Compound & Space group & Method & Result & observed \\
\hline
Ba1 In2 Se4 & I422 & DFT-HSE06 & theoretical min. direct gap 2.88 eV; theoretical band gap with SOC 2.71 eV; theoretical minimum vertical band gap in the presence of SOC 2.72 eV & Ba1 In2 Se4 (Fddd): band gap 2.62 eV (single crystal, 11 K, optical energy gap) \\
Cl3 Co1 Rb1 & P6$_3$/mmc & r2SCAN+U+rVV10 & electron effective mass in the ab plane 26 m0 & - \\
As2 Ba1 Sb1 & C2/m & r2SCAN+rVV10 & theoretical band gap with SOC 0.00 eV & - \\
Rh9 Sb3 Si2 Y3 & P$\bar{6}$2m & DFT-r2SCAN & interband imaginary permittivity ε″ at 3 eV 12; interband imaginary permittivity ε″ at 5 eV 10 & - \\